C3SiSn [R3m, #160] / PBE / electron effective mass: 0.18 m_e
ordered Ta0.5Nb0.5P [Pmm2, #25] / LDA (remark: doubtful) / mean Fermi velocity: 3.435 10⁵ m/s
Br4CuGa [C2/m, #12] / LDA (remark: doubtful: the gap is so narrow that the bands may be inverted) / electron effective mass: 0.40 m_e
NbW [Cmmm, #65] / PBEsol / volume: 16.4 Å³/atom
Ge5Si [Imm2], -3% uniaxial strain along [100] / PET-MAD-S 1.6 (machine-learned potential) / energy relative to the unstrained cell: 7.247 meV/atom / uniaxial stress, positive in tension: -3.549 GPa
HfO6Sr2Ti [Pmm2, #25], +1.5% isotropic strain within the (010) plane / r²SCAN / volume: 13.3 Å³/atom
BaFe2ZrO6 [P4/mmm] / PBEsol (remark: doubtful) / formation energy: -2.09 eV/atom
Bi2RuLaO6 [R3] / WC / density of states within about 0.2 eV of the Fermi level: 0.469 states/eV per atom / spin polarisation near the Fermi level: -93.82 % / largest spin moment on one atom: 0.731 μB
Ga2AlAs3 [Cm], -1.5% uniaxial strain along [100], other dimensions held / PBE / mean distance to the nearest neighbour: 2.471 Å / shortest distance from As to its first shell of neighbours: 2.462 Å / longest distance from As to its first shell of neighbours: 2.494 Å
Ba2CaHf3O9 [Amm2, #38] / MACE-MPA-0 (machine-learned potential) (remark: without LO-TO splitting) / highest zone-center phonon: 776 cm-1
ordered Ga0.5Al0.5N [P3m1, #156], +0.75% isotropic strain within the (0001) plane / PBE / lattice constant a: 3.196 Å / lattice constant c: 5.129 Å / density: 4.563 g/cm³ / mean distance to the nearest neighbour: 1.929 Å / shortest distance from Al to its first shell of neighbours: 1.912 Å / longest distance from Al to its first shell of neighbours: 1.931 Å
O9Pb3Ti2Zr [Pmm2, #25] / r²SCAN / volume: 13.6 Å³/atom
Ga6GdNa [P4/mmm, #123], -1.5% isotropic strain within the (110) plane / PW91 / magnetic moment: 0.88 μB/atom
CsYTi2O6 [P4/mmm], at 7.5 GPa / MACE-MPA-0 (machine-learned potential) / volume: 12.0 Å³/atom
STe5Zn6 [P31m, #157] / Stillinger-Weber (force field) (remark: without LO-TO splitting) / highest zone-center phonon: 413 cm-1
Ag3Co [P-6m2, #187] / rSCAN / density of states within about 0.2 eV of the Fermi level: 0.437 states/eV per atom / mean Fermi velocity: 6.400 10⁵ m/s / spin polarisation near the Fermi level: -40.31 % / largest spin moment on one atom: 2.067 μB
AlHgO8W2 [C2/c, #15] / PBE (remark: doubtful: it includes the strain energy of another functional's geometry) / formation energy: -2.01 eV/atom
lithium nickel dioxide [C2/m, #12] / PBEsol (remark: doubtful) / density of states within about 0.2 eV of the Fermi level: 0.264 states/eV per atom / spin polarisation near the Fermi level: 97.34 %
CaCd2As2 [P-3m1] / PBEsol+D3(BJ) / lowest optical phonon at the zone centre (negative if imaginary): 68.42 cm⁻¹
ordered W0.5Mo0.5Se2 [P-6m2, #187], -1.6% isotropic strain within the (0001) plane / PBE+D3(BJ) / electron effective mass: 0.44 m_e
O8SiWY2 [I-4, #82], uniaxial strain ∥ [001]: +1.5% / HSE06@PBE / theoretical band gap: 4.71 eV
copper dichloride [P4/mmm, #123] / r2SCAN+D4 / theoretical band gap: 0.00 eV
HfNb2Si6 [C222, #21] / PET-OMat-S (machine-learned potential) (remark: without LO-TO splitting) / highest zone-center phonon: 382 cm-1
ordered Si0.5Sn0.5 [P6_3mc, #186], initialized in form 1 of P63mc / PBEsol / formation energy: 0.15 eV/atom
Sr2AlNbO6 [P4/mmm] / SevenNet-l3i5 (machine-learned potential) / volume: 12.5 Å³/atom
PdPtZn2 [P4/mmm, #123] / PBE / density of states within about 0.2 eV of the Fermi level: 0.318 states/eV per atom / mean Fermi velocity: 7.974 10⁵ m/s
PdTe2 [P-3m1], at 6 GPa / PBE / density of states within about 0.2 eV of the Fermi level: 0.478 states/eV per atom / mean Fermi velocity: 7.177 10⁵ m/s / Drude plasma energy (mean over directions): 6.186 eV / Drude plasma energy (in the basal plane): 6.301 eV / Drude plasma energy (along c): 5.949 eV / resistivity times mean free path, ρλ (mean over directions): 11.84 10⁻¹⁶ Ω m² [experiment: PdTe2 (P-3m1) at ambient pressure: plasma energy = 4.5 eV (in the basal plane, 10 K, infrared reflectivity); PdTe2 (P-3m1): plasma energy = 4.5 eV (roughly, in the basal plane, at a low temperature, from the optical conductivity's spectral weight, on a single crystal)]
BN, sheet / non-SCC DFTB+LJ (tight binding) (remark: without LO-TO splitting) / highest zone-center phonon: 1431 cm-1
Ba2O9SrTi3 [P4mm, #99], +0.8% isotropic strain within the (001) plane / vdW-DF / theoretical smallest direct gap: 2.097 eV
S8Sn3Ti [R-3m, #166], at the lattice parameters of ZrSn3S8 / PW91 / hole mass (harmonic mean over directions): 1.097 m_e
CdNiPt2 [C2/m, #12], -0.5% isotropic strain within the (010) plane / LDA (VWN) / density of states within about 0.2 eV of the Fermi level: 0.944 states/eV per atom / mean Fermi velocity: 3.426 10⁵ m/s
Ba2ZnTeO6 [Fm-3m] / PET-OMat-S (machine-learned potential) / volume: 14.1 Å³/atom